According to GW (G₀W₀@PBE), Al1 Ga1 In1 P3 (Cm, No. 8) (at 1 GPa) has a theoretical smallest valence-to-conduction band gap at the same k-point of 2.327 eV.

According to DFT (PBE), ordered Al0.25In0.5Ga0.25N (Cm, No. 8) (+1.5% shear strain between [010] and [100]) has a CBM effective mass of 0.10 m_e.

At the PET-OMat-S (machine-learned potential) level, Fe1 Sb2 (Pnnm, No. 58) shows an atomic volume of 20.4 Å3/atom. Experiment gives it a volume of 20.32 Å³/atom (diffraction).

At the DFT (PBEsol) level, O6 Sn1 Sr2 Zr1 (P4/mmm, No. 123) shows a CBM effective mass of 0.32 m_e.

At the PET-MAD-S 1.6 (machine-learned potential) level, Al1 Ga4 In1 Sb6 (P3m1, No. 156) shows an atomic volume of 30.0 Å3/atom.

According to GFN1-xTB (tight binding), fcc Ir (Fm-3m) has a G_VRH of 108.8 GPa, an E_Hill of 278.6 GPa, a C11 of 349.6 GPa, a C12 of 141.8 GPa, a C44 of 112.3 GPa and a Poisson's ratio from the Hill-averaged bulk and shear moduli of 0.280. In experiments on Ir (Fm-3m), the shear modulus is 209 GPa (fcc), the Young's modulus is 527 GPa (dynamic), the C11 is 580 GPa (fcc, 298 K), the C12 is 242 GPa (single crystal, 300 K), the C44 is 256 GPa (single crystal, 300 K) and the Poisson's ratio is 0.262 (fcc, 298 K, annealed).

At the PET-OMat-S (machine-learned potential) level, C2 Ga1 V1 (R3m, No. 160) shows a softest optical mode frequency at q = 0 (negative if unstable) of 138.0 cm⁻¹.

At the PET-OMAD-S+D3(BJ) (machine-learned potential) level, Mg3 Se1 Te2 (P3m1, No. 156) shows a softest optical mode frequency at q = 0 (negative if unstable) of 18.57 cm⁻¹.

According to DFT-LDA, Cs2AgCrCl6 (P-3m1) (remark: doubtful) has a CBM effective mass of 2.27 m_e.

At the DFT (PBEsol) level, ZrSnO4 (Cmmm) shows a theoretical E_gap of 1.93 eV.

According to GW (G₀W₀@PBE), Ga2 In1 P3 (P3m1, No. 156) (-3% uniaxial strain along [0001], other dimensions held) has a theoretical E_gap of 1.76 eV.

According to HSE06@PBE, cubic ZnS (-0.8% uniaxial strain along [110]) has a theoretical E_gap of 3.12 eV. In the lab, unstrained ZnS (β, F-43m) shows a band gap of 3.6 eV (0 K).

At the PET-OMAD-S (machine-learned potential) level, ordered In0.5Ga1.5O3 (R3, No. 146) (+2% biaxial strain in the (0001) plane) shows an atomic volume of 10.7 Å3/atom.

According to HSE06@PBE, O3 W1 (P4/nmm, No. 129) (+3% uniaxial strain along [110]) has a theoretical smallest valence-to-conduction band gap at the same k-point of 2.143 eV. Measurements on unstrained O3 W1 (P21/c) find a smallest direct gap of 3.5 eV (direct optical gap, photoelectrochemical).

According to DFT-LDA, Ga4PNSb2 (I-4) (remark: without LO-TO splitting) has a highest-frequency Γ mode without LO–TO splitting of 536 cm⁻¹.

At the PBE+D3(BJ) level, ordered Zr0.5Ti0.5S2 (P-3m1, No. 164) shows an atomic volume of 20.0 Å3/atom.